First-principles data

LaCuGe [P63/mmc, hexagonal] / DFT-PBE / calculated band gap 0.00 eV
NaYBe2F8 [I-4] / DFT-HSE06 / calculated band gap 10.20 eV
MgPo [P42/mnm] / HSE06 with spin-orbit coupling / calculated band gap 1.16 eV
ThCr2Si2-type BaNi2As2 / DFT-r2SCAN / calculated band gap 0.00 eV [observed: band gap 0 eV (metallic, no gap)]
CuFeO(PO4) [Pnma] / r²SCANh / calculated band gap 2.91 eV
LuAP perovskite / DFT-HSE06 / calculated band gap 7.86 eV
rock-salt magnesium sulfide / evGW0 / calculated band gap 5.01 eV
Lu2Zn17 [R-3m] / DFT-PBE / calculated band gap 0.00 eV
K2MgNbF6 [Fm-3m, cubic] / DFT-HSE06 / calculated band gap 2.37 eV
NaVTeO6 [Ima2] / DFT-HSE06 / calculated band gap 3.35 eV
LiGaSi [F-43m, cubic] / DFT-HSE06 / calculated band gap 0.52 eV
La2GeI2 [R-3m] / DFT-HSE06 / calculated band gap 0.73 eV
RhBe2 [I4/mmm, tetragonal] / DFT-r2SCAN / calculated band gap 0.00 eV [observed: RhBe2 (phase not stated): band gap 0 eV (a metal, no gap)]
Nb2TeSeBr6 [P2, monoclinic] / DFT-HSE06 / calculated band gap 1.62 eV
KMnFeF6 [F-43m, cubic] / r²SCAN+rVV10 / calculated band gap 0.98 eV
TlCuZnS2 [I-4m2, tetragonal] / DFT-HSE06 / calculated band gap 1.83 eV
Pb2Y2O7 [Fd-3m, cubic] / DD-r²SCANH with spin-orbit coupling / calculated band gap 2.88 eV
CsTlHfO3 [P21/m, monoclinic] / DFT-HSE06 / calculated band gap 3.28 eV
tetragonal Ba2CuTeO6 [I4/m, tetragonal] / DFT-PBE / calculated band gap 0.48 eV
CsKI3 [I4/mmm, tetragonal] / DFT-HSE06 / calculated band gap 2.37 eV
Sc2BPS6 [P-3, trigonal] / DFT-HSE06 / calculated band gap 2.39 eV
FeNi2Pt [I-4m2, tetragonal] / DFT-PBE / calculated band gap 0.00 eV
Gd5Ag2Au8In5 [I4/mmm, tetragonal] / DFT-r2SCAN / calculated band gap 0.00 eV
Y2PtSn [I41md, tetragonal], non-spin-polarized / DFT-r2SCAN / calculated band gap 0.00 eV